First-principles data

PtPdSi [F-43m] | DFT-PBEsol | lowest zone-center optical phonon frequency (negative if imaginary) 176.9 cm^-1
ordered Sc0.5Al0.5N [#156], under an applied pressure of 12 GPa | DFT-PBE | relative volume variation -6.713 %
cementite-type Pd3P, -0.8% [010] uniaxial strain | DFT (r2SCAN) | lattice constant a 6.044 angstrom | lattice parameter b 7.423 angstrom | unit cell dimension c 5.230 angstrom | volumetric mass density 9.915 g/cm3 | mean nearest-neighbour distance 2.325 angstrom | shortest Pd–X distance (X in the first shell) 2.313 angstrom [experiment: Pd3P (Pnma): a = 5.971, b = 7.445, c = 5.166 Å (diffraction, on the paper's own axes); unstrained Pd3P (Pnma): density 10.275 g/cm³ (x-ray)]
rutile (TiO2), (001) in-plane biaxial strain of -0.5% | PET-MAD-S 1.6 (machine-learned potential) | atomic volume 10.3 Å³/atom [experiment: unstrained TiO2 (P42/mnm): volume 10.39 Å³/atom (diffraction)]
spinel Sn3N4 | DFT-PBE (remark: doubtful: it includes the strain energy of another functional's geometry) | ΔHf 0.36 eV/atom
Hf3NbAlSi3 [#6] | PET-OMAD-S (machine-learned potential) | arithmetic mean of the Voigt and Reuss shear moduli 85.25 GPa | Young's modulus (Voigt–Reuss–Hill average) 213.4 GPa
WMoS2Se2 [P3m1], -1% uniaxial strain along [11-20] | GFN1-xTB (tight binding) | strain energy 0.934 meV/atom | uniaxial stress σ (positive in tension) -1.656 GPa
CdMnTe2 [#122], under an applied pressure of 1.5 GPa | DFT-PBEsol | largest local spin magnetic moment μ_spin 4.197 μ_B | enthalpy relative to the P3m1 phase -12.85 meV/atom
ordered WS0.5SeTe0.5 [#156] | vdW-DF-C09 | atomic volume 20.8 Å³/atom
Sr2TiVO6 [#123], (100) in-plane biaxial strain of +0.8% | MACE-MPA-0 (machine-learned potential) | atomic volume 12.3 Å³/atom
ScTaPd6 [#123], +1.5% [001] uniaxial strain | CHGNet 0.3.0 (machine-learned potential) | strain energy 0.569 meV/atom | uniaxial stress σ (positive in tension) 0.759 GPa
InN [#216] | GFN1-xTB (tight binding) | atomic volume 17.4 Å³/atom [experiment: InN (P63mc): volume 15.39 Å³/atom (diffraction)]